Crystal; Symmetry; System; Method; Remark; Result; lab value
Ca5LaGeSbN2; Pmmm; (100) surface; DFT-r2SCAN; -; surface energy 0.96 J/m²; -
CuInAl4S8; R3m; (01-12) surface; DFT-r2SCAN; -; surface energy 0.38 J/m²; -
rock-salt HfN; -; -; r²SCANh; -; "density 13.85 g/cm³; energy above competing phases 53 meV/atom"; density 14 g/cm³ (theoretical density)
ThCr2Si2-type Ni₂BaAs₂(0 0 1) surface; -; slab: large; the study of adsorption in BEEF-vdW (on RPBE's structures); -; spread of the adsorption energy of S over BEEF-vdW's ensemble 0.14 eV; -
Ni5O4(AsO4)2; C2/m; -; DFT-r2SCAN; -; "density 5.27 g/cm³; energy above competing phases 39 meV/atom; cohesive energy 4.47 eV/atom; states at Fermi level 0.24 per eV per atom"; -
IrNi₃Sc₂Ge₄; P4mm, No. 99; -; DFT-r2SCAN; -; "density 8.09 g/cm³; energy above competing phases 96 meV/atom; cohesive energy 5.05 eV/atom; states at Fermi level 0.64 per eV per atom"; -
ordered Mg₀.₂₅Hg₀.₅Zn₀.₂₅Te; I4̄, No. 82; -; r²SCAN+rVV10; -; bulk modulus 44 GPa; -
AlCsO₂(1 1 1) surface; Fd3̄m, No. 227; -; HSE06, as a correction to r²SCAN+rVV10; "from the mean of two faces 1.7 eV apart; about 0.6 eV less on a face of like energy"; "ionisation energy by HSE06 5.30 eV; electron affinity by HSE06 at the most stable face -1.05 eV"; -
In₅CuTe₈; C2, No. 5; -; DFT-HSE06; -; "computed least direct gap 0.96 eV; computed band gap with spin-orbit coupling 0.77 eV"; In5CuTe8 (alloy, I-42m): band gap 0.94 eV (UV-vis absorption)
Cs2SnAs2Se6; P-3; -; vdW-DF3-opt2; -; magnetic moment 0.00 μB per atom; -
Ca2IrO5; Pnma; -; DFT-HSE06; -; computed least direct gap 1.93 eV; -
β-Si₃N₄; -; H interstitial (Hᵢ); r²SCAN, against HSE06's band edges; -; "defect's donor level, below the conduction-band bottom 2.41 eV; defect's deepest level, from the nearer band edge 2.41 eV; defect's acceptor level, above the valence-band top 3.36 eV; formation energy of interstitial H⁺ at the valence-band top -0.67 eV"; -